Simulation summary

According to rVV10, an isolated sheet of MoSSe in P3m1 (1 ML) has a cleavage energy Ecl of 0.46 J/m2.
According to PBE, a Ga substitutional on Si (Ga_{Si}) (site 1 of 4) in IrPt3Si4 in Pm (doped with 12.5% gallium) has a density of states within about 0.4 eV of the Fermi energy of 0.215 states/eV per atom.
According to HSEsol, the (001) surface of rutile SnO2 in P42/mnm (8.0 Å film) has a calculated lowest direct band-gap energy E_dir of 2.170 eV. Experiment gives bulk SnO2 (rutile, P42/mnm) a band gap of 3.8 eV (powder, UV-vis-NIR diffuse reflectance).
At the PBEsol level, O substituting for N in layered hexagonal AlN in P63/mmc (1 in 24) shows a substitutional energy of 0.27 eV.
According to r2SCAN+rVV10, the (010) surface of TiSi in Cmmm (4.1 Å film) (remark: doubtful: it includes the strain energy of another functional's geometry) has a specific surface energy of 1.26 J/m2.
At the PET-OMAD-S (machine-learned potential) level, C3Si5 in P-43m shows a bulk modulus B of 159 GPa.
According to r2SCAN+rVV10, a neutral Al-site vacancy (V_{Al}) (site 2 of 2) in D022 Al3Zr in I4/mmm (36-atom simulation cell) has a density of states within about 0.4 eV of the Fermi energy of 0.416 states/eV per atom.
According to PBE, the (101) surface plane of CuO in P4_2/mmc (10.2 Å slab) has a ⟨dNN⟩ of 1.899 Å, a slab thickness between the outermost nuclei of 8.768 Å and a minimum interatomic distance of 1.846 Å.